{"compound": "Rb4HCl2Br", "space_group": "P2/m, No. 10", "system": "-1% uniaxial deformation along [100]", "method": "HSE", "V/N [Å^3/atom]": 36.6}
{"compound": "WAl", "space_group": "Fd-3m, No. 227", "method": "HSE", "V/N [Å^3/atom]": 15.0}
{"compound": "CuAu-I ordered In0.5Ga0.5As", "space_group": "P-4m2, No. 115", "method": "GGA-PBEsol", "V/N [Å^3/atom]": 25.4}
{"compound": "KRbBi2S4", "space_group": "C2, No. 5", "method": "AM05", "V/N [Å^3/atom]": 31.7}
{"compound": "CsLiSe", "space_group": "P4/nmm, No. 129", "method": "PET-OMAD-S (machine-learned potential)", "V/N [Å^3/atom]": 27.9}
{"compound": "HfRuIrAl", "space_group": "F-43m", "system": "+1% uniaxial strain along [111]", "method": "HSEsol", "V/N [Å^3/atom]": 14.9}
{"compound": "BaZnTe2O7", "space_group": "Ama2", "system": "at 7.5 GPa", "observed": "BaZnTe2O7 (Ama2) at ambient pressure: volume = 14.12 Å³/atom (296 K, diffraction)", "method": "HSE", "V/N [Å^3/atom]": 13.2}
{"compound": "Al4SiGe3O14", "space_group": "R-3m, No. 166", "method": "r²SCAN", "V/N [Å^3/atom]": 9.0}
{"compound": "CdZnHg2STe3", "space_group": "Amm2, No. 38", "method": "PET-OMat-S (machine-learned potential)", "V/N [Å^3/atom]": 32.2}
{"compound": "Ti3ZnCu2Ga6", "space_group": "C2/m", "method": "PET-OMat-S (machine-learned potential)", "V/N [Å^3/atom]": 14.9}
{"compound": "Co4HfNbSi4", "space_group": "Cmmm, No. 65", "method": "r²SCAN", "V/N [Å^3/atom]": 12.8}
{"compound": "MgCdHgTe3", "space_group": "P-4m2", "method": "r²SCAN", "V/N [Å^3/atom]": 34.8}
{"compound": "MgZrN2", "space_group": "R-3m", "system": "-3% biaxial strain in the (0001) plane", "method": "r²SCAN", "V/N [Å^3/atom]": 10.9}
{"compound": "NbRu2", "space_group": "P6_3/mmc, No. 194", "method": "GGA-PBEsol", "V/N [Å^3/atom]": 14.7}
{"compound": "Cu3Au-type Pt3Sn", "observed": "volume = 16.00 Å³/atom (diffraction)", "method": "r2SCAN+SOC", "V/N [Å^3/atom]": 16.3}
{"compound": "Ag2YInI6", "space_group": "R3", "method": "HSE", "V/N [Å^3/atom]": 38.6}
{"compound": "calcium oxide (CaO)", "observed": "volume = 13.91 Å³/atom (diffraction)", "method": "HSE", "V/N [Å^3/atom]": 13.9}
{"compound": "scandium aluminate (ScAlO3)", "space_group": "P2_1/m, No. 11", "system": "-3% equibiaxial strain in (100)", "observed": "unstrained ScAlO3 (Pnma): volume = 9.30 Å³/atom (293 K, diffraction)", "method": "rigid-ion Morse (force field)", "V/N [Å^3/atom]": 11.3}
{"compound": "Cd3ZnS2Te2", "space_group": "R3m, No. 160", "method": "PBEsol+D3(BJ)", "V/N [Å^3/atom]": 26.6}
{"compound": "Mn3Co4Ru2Bi3", "space_group": "Imm2, No. 44", "method": "MACE-MPA-0 (machine-learned potential)", "V/N [Å^3/atom]": 15.2}
{"compound": "CaNiPt2Al2", "space_group": "Cmmm, No. 65", "method": "HSE", "V/N [Å^3/atom]": 16.6}
{"compound": "CrNi2Ag", "space_group": "P4/mmm", "system": "at 10 GPa", "method": "BLYP", "V/N [Å^3/atom]": 12.6}
{"compound": "Cu2CdSiS2Te2", "space_group": "C2, No. 5", "system": "+1% uniaxial deformation along [001]", "method": "GGA-PBEsol", "V/N [Å^3/atom]": 22.7}
{"compound": "Cd2Mg2SSe3", "space_group": "P3m1", "method": "HSE", "V/N [Å^3/atom]": 26.8}